formula	symmetry	case	functional	remark	result	experiment
BaMgCu2	No. 194	Ag(Cu) defect, 1 in every 16 substituted	N12	-	ΔE_sub -0.26 eV	-
MnPt2Se6	-	neutral Se(Pt) defect in a sheet, 27-site supercell	r2SCAN meta-GGA	-	ionization potential 5.66 eV	-
Zr6RuTe2	No. 189	-	PET-OMat-S (machine-learned potential)	-	mean atomic volume 21.8 Å³ per atom	-
(001)-oriented ZrTi3Nb3 surface	No. 11	slab thickness = 14.6 Å	r2SCAN meta-GGA	-	density of states within about 0.2 eV of the Fermi energy 1.336 states/eV per atom	-
Ta3IrRh2	P4/mmm	neutral Ta vacancy (next to 4 Ir, 4 Rh and 4 Ta), 24-atom cell	HSE12s	-	density of states within about 0.4 eV of the Fermi energy 0.621 states/eV per atom	-
Be17Ta2	No. 166	neutral B(i) defect, 38-site supercell	TM	-	density of states within about 0.4 eV of the Fermi energy 0.171 states/eV per atom	-
(110)-oriented Cu4Si surface	No. 87	slab thickness = 11.9 Å	r2SCAN meta-GGA	-	average nearest-neighbour interatomic distance 2.422 Å; vertical distance between the film's topmost and bottommost nuclei 10.66 Å; shortest interatomic distance d_min 2.346 Å	-
A15 Nb3Pt	No. 223	Ca(Pt) defect, 1 in every 8 substituted	r2SCAN+SOC	-	density of states within about 0.4 eV of the Fermi energy 0.983 states/eV per atom	-
V3Ru4Ni	I4/mmm	(100) surface, 10.5 Å film	HSE06 hybrid DFT	-	electron work function 4.74 eV	-
(100)-oriented W2CoPt surface	No. 139	slab thickness = 3.8 Å	r2SCAN+rVV10	-	specific surface energy 3.30 J m⁻²	-
B2CV6	No. 148	-	RPA@r2SCAN	doubtful: the cell and its end members may not have kept one structure	formation energy referenced to the P-3m1 phases of CV2 and BV2 -3.981 meV/atom	-
Y2ZnAl	No. 123	neutral Y(Al) defect, 32-site supercell	HSE06 hybrid DFT	-	density of states within about 0.4 eV of the Fermi energy 0.604 states/eV per atom	-
hafnium(IV) nitride (Hf3N4)	No. 12	-	HSE06 hybrid DFT	-	mean atomic volume 13.1 Å³ per atom	Hf3N4 (I-43d): volume = 10.75 Å³/atom (diffraction)
hexagonal diplatinum silicide	-	Ni(Pt) defect (11-fold site), 16.7% Ni-doped	optB88-vdW	-	density of states within about 0.4 eV of the Fermi energy 0.295 states/eV per atom	-
Sc3Ru2Co	-	(110) film, about 9 Å thick ({110} on the underlying cubic axes), with Ni for the outermost Co	HSE06 hybrid DFT	-	electron work function 3.96 eV	-
La6IrP2Se3	P-1	Te substituting for Se (site 2 of 2), 1 in 9	r2SCAN meta-GGA	-	lattice constant a 4.281 Å; b-axis length 8.775 Å; unit-cell parameter c 9.639 Å; ⟨d⟩ from the doped site to its 6 NNs 3.223 Å; relative change in volume per atom 1.124 %	-
Co3Zn	No. 187	-	PBEsol+DMFT	-	largest persistent d-electron local moment in the paramagnet 0.736 μB; max. d-shell μ_inst 1.616 μB	-
MgS2C2O6F6	R-3	sheet, 2 layers	HSE06+D3	doubtful	orientationally averaged effective hole mass (harmonic average) 6.542 mₑ	-
Sr3Nb4O12	No. 204	neutral V(Nb) defect, supercell size: 38 atoms, reference: pure elements	r2SCAN meta-GGA	-	formation enthalpy 7.35 eV	-
Hg2MgBe2Se3Te2	Cm	-	PET-OMat-S (machine-learned potential)	-	compression modulus 45 GPa	-
Hg2Zn2S3Se	No. 8	I(Se) defect, 1 in every 4 substituted	PET-OMat-S (machine-learned potential)	-	ΔE_sub 0.40 eV	-
Ca2Al3GaB4O14	No. 146	-	r2SCAN meta-GGA	-	crystallographic density D_x 2.598 g/cm^3; average nearest-neighbour interatomic distance 1.537 Å; lattice constant a 4.843 Å; unit-cell parameter c 47.02 Å; mean bond length at the Al site for 4-fold coordination 1.754 Å; mean bond length at the Ga site for 4-fold coordination 1.837 Å	-
(100)-oriented MnCo surface	No. 51	slab thickness = 9.7 Å	DFT-LDA	-	electron work function 5.58 eV	-
CaZnAl	No. 12	neutral Zn(Al) defect, supercell size: 36 atoms, reference: pure elements	HSE06 hybrid DFT	doubtful: it includes the strain energy of another functional's geometry	formation enthalpy 0.08 eV	-